| compound | space group | case | method | remark | result | experiment |
|---|---|---|---|---|---|---|
| tetragonal Au12 Mn3 Sc1 | P4/mmm, No. 123 | on the lattice of ScMn3Pd12 | PBEsol+DMFT | - | calculated band gap 0.0 eV | - |
| monoclinic C10H6B2F4N4 | C2/m, No. 12 | - | r2SCAN+D3(BJ) | - | cell length a 10.83 Å; cell parameter along the b axis 9.450 Å; c-axis lattice parameter 5.362 Å; density ρ 1.735 g cm⁻³; average nearest-neighbor distance ⟨dNN⟩ 1.219 Å; angle β between the conventional lattice vectors a and c 102.5 degrees | a = 10.974, b = 9.604, c = 5.526 Å (295 K, X-ray diffraction, on the paper's own axes) |
| orthorhombic C1 Se2 | Cmce, No. 64 | - | r2SCAN+rVV10 | - | energy relative to the Pbcn phase -11.33 meV atom⁻¹ | - |
| tetragonal Al2 Ca2 In1 S8 V1 | P-42m, No. 111 | - | MS0 | - | magnetization M 0.1 μB per atom | - |
| trigonal Lu2 S2 Te1 | P-3m1, No. 164 | - | DFT (PBEsol) | - | E_form -1.8 eV per atom | - |
| trigonal Se | P3121 | - | HSE06+D3 | - | average volume per atom 30 A^3/atom | volume 26.10 Å³/atom (diffraction) |
| trigonal Mo3 S2 Te4 | P3m1, No. 156 | - | r2SCAN+D3(BJ) | - | cell length a 3.401 Å; c-axis lattice parameter 20.94 Å; density ρ 6.827 g cm⁻³; average nearest-neighbor distance ⟨dNN⟩ 2.619 Å; shortest bond length from Te to its first coordination sphere 2.697 Å; d_max from Te to its first coordination shell 2.697 Å | - |
| orthorhombic C1 S2 Sc4 Se1 | Cmme, No. 67 | - | PET-OMAD-S (machine-learned potential) | - | isotropic shear modulus μ (Hill approximation) 65.97 GPa; Young's modulus (Voigt–Reuss–Hill average) 163.7 GPa; maximum phonon frequency at Γ (simulation cell) 528.8 cm^-1; energy per atom referenced to the I4/mmm atomic arrangement 14.07 meV atom⁻¹; Poisson's ratio (Hill) 0.240; longitudinal sound speed in the polycrystalline material 6.812 km/s | - |
| tetragonal Au1 Bi2 Cu1 O2 Se2 | P-4m2, No. 115 | - | hybrid DFT (HSE06) | - | electron effective mass 0.20 m0 | - |
| cubic Cr6 Ir1 Rh1 | Pm-3, No. 200 | +2% biaxial strain in the (001) plane | DFT (LDA) | - | mean density of states in a window of roughly ±0.2 eV centred on EF 1.594 states/eV per atom | - |
| NiZn2O4 | Imma | -2.25% biaxial strain in the (010) plane | SevenNet-0 (machine-learned potential) | - | average volume per atom 10 A^3/atom | - |
| monoclinic C8H8BrNO2 | P21, No. 4 | +4.5% shear strain between [100] and [010] | DFT (r2SCAN) | doubtful | electron effective mass 5.48 m0 | - |